Computed values

compound, symmetry, case, theory, remark, result, experimental value
ScAlO3, C2/c, at 12 GPa, DFT-PBE, -, hole mass (harmonic mean over directions) 0.934 m_e, -
monoclinic HgZnCd2Mg2Te6, C2, ε_biax = +1% in the (100) plane, DFT-r2SCAN, -, "hole mass (harmonic mean over directions) 0.257 m_e; energy relative to the unstrained cell 0.870 meV/atom; mean in-plane stress, positive in tension 0.412 GPa", -
tetragonal PbSi9, I-4, -, PET-OMat-S (machine-learned potential), without LO-TO splitting, highest zone-center phonon 488 cm-1, -
AsP, -, "nanosheet, +0.75% in-plane biaxial strain", HSE06@PBE, -, ionization potential 4.91 eV, -
tetragonal TaGaSr2O6, I4/m, uniaxial [001] strain of -2%, PET-OMat-S (machine-learned potential), -, volume 12.6 Å³/atom, "unstrained TaGaSr2O6 (I4/m): volume = 12.27 Å³/atom (298 K, diffraction)"
orthorhombic TiLaNO2, Pmma, -, DFT-r2SCAN, -, longest distance from O to its first shell of neighbours 2.086 Å, -
CdZn4Se5, I-4m2, -, DFT-PBE, -, volume 24.8 Å³/atom, -
monoclinic HgCd5S6, Cm, ε_biax = +0.5% in the (001) plane, AM05, -, calculated band gap 0.94 eV, -
Mn3Co3S8, R-3m, -, DFT-PBE, -, calculated band gap 0.00 eV, -
monoclinic SnCdGe2O4, Cm, lattice fixed to that of MgSnGe2O4, rev-vdW-DF2, -, mean distance to the nearest neighbour 1.996 Å; mean distance from the Cd site to its 4 nearest neighbours 2.307 Å, -
monoclinic HfMgO3, C2/m, -, DFT-PBEsol, -, density 6.747 g/cm³; mean distance to the nearest neighbour 1.961 Å; lattice constant a 12.91 Å; lattice constant b 3.214 Å; lattice constant c 6.168 Å; β of the conventional cell 105.3 °, -
rhombohedral MoTa, R-3m, at 6 GPa, DFT-PBE, -, volume 17.0 Å³/atom, -